Simulation summary

HgLuPb [#194] | MACE-MPA-0 (machine-learned potential) (remark: without LO-TO splitting) | highest phonon wavenumber at q = 0 (without LO–TO splitting): 96 1/cm
CoPt3Ni2Si3 [Imm2] | MACE-MPA-0 (machine-learned potential) (remark: without LO-TO splitting) | highest phonon wavenumber at q = 0 (without LO–TO splitting): 397 1/cm
NbO5V [#129] | PET-OMAD-S (machine-learned potential) (remark: without LO-TO splitting) | highest phonon wavenumber at q = 0 (without LO–TO splitting): 964 1/cm
L12 Al3Ti [#221], uniaxial [110] strain of -3% | PET-MAD-S 1.6 (machine-learned potential) (remark: without LO-TO splitting) | highest phonon wavenumber at q = 0 (without LO–TO splitting): 392 1/cm
MoPd7 [#187] | SevenNet-l3i5 (machine-learned potential) (remark: without LO-TO splitting) | highest phonon wavenumber at q = 0 (without LO–TO splitting): 201 1/cm
Al2Cu2Hf2IrPt [#115] | PET-OMat-S (machine-learned potential) (remark: without LO-TO splitting) | highest phonon wavenumber at q = 0 (without LO–TO splitting): 272 1/cm
ThCr2Si2-type As2BaPd2 | r²SCAN (remark: without LO-TO splitting) | highest phonon wavenumber at q = 0 (without LO–TO splitting): 169 1/cm
CaFeBi2O6 [R3] | PET-OMat-S (machine-learned potential) (remark: without LO-TO splitting) | highest phonon wavenumber at q = 0 (without LO–TO splitting): 518 1/cm
bunsenite (NiO), +1.6% (001) biaxial strain, out-of-plane dimension fixed | r²SCAN (remark: not the ground state; without LO-TO splitting) | highest phonon wavenumber at q = 0 (without LO–TO splitting): 283 1/cm [expt.: NiO (Fm-3m): highest zone-centre phonon = 399 cm⁻¹ (at room temperature, by infrared reflectivity, on a single crystal)]
AlInMn2 [#123] | SevenNet-0 (machine-learned potential) (remark: without LO-TO splitting) | highest phonon wavenumber at q = 0 (without LO–TO splitting): 257 1/cm
AlGaInSb3 [#156] | r²SCAN (remark: without LO-TO splitting) | highest phonon wavenumber at q = 0 (without LO–TO splitting): 317 1/cm
Cd6SSe6Sn [#160] | r²SCAN (remark: without LO-TO splitting) | highest phonon wavenumber at q = 0 (without LO–TO splitting): 227 1/cm